Compound & Space group & Case & Functional & Computed lowest direct bandgap [eV] & experimental value \\
\hline
SiAsH & #156 & - & HSE06+D3(BJ) & 3.746 & - \\
delafossite YCuO$_{2}$ & #166 & - & HSE06 & 4.012 & - \\
Ti$_{4}$Pt$_{4}$Pb$_{3}$Si & #25 & - & rev-vdW-DF2 & 0.629 & - \\
ordered Cd$_{0.25}$Hg$_{0.25}$Zn$_{0.5}$Te & #111 & - & MS2 & 0.612 & - \\
3R-copper indium oxide & - & - & GW (G0W0@PBEsol) & 1.924 & - \\
InScAl3N5 & R3m, No. 160 & in the unit cell of InGaAl3N5 & HSE06 & 2.776 & - \\
ordered Sc$_{0.5}$In$_{0.25}$Ga$_{0.25}$N & #10 & (001) in-plane biaxial strain of +0.8% & DD-r2SCANH & 3.042 & - \\
orthorhombic MgSiN2 & Pna21 & +2.4% uniaxial strain along [100], other dimensions held & r2SCAN & 4.941 & MgSiN2 (Pna21): smallest direct gap = 6.35 eV (film, optical transmittance) \\
Sc3In2GaN6 & P3m1 & +1.12% shear strain between [1-100] and [0001] & LC-ωPBE & 7.296 & - \\
Mg2SSe & P-4m2 & -2.4% uniaxial strain along [001] & HSE06 & 3.901 & - \\
lead(II) oxalate (PbC$_{2}$O$_{4}$) & #15 & - & M11 & 9.764 & - \\
Al$_{3}$B$_{2}$As$_{5}$ & #44 & - & r2SCAN & 0.973 & - \\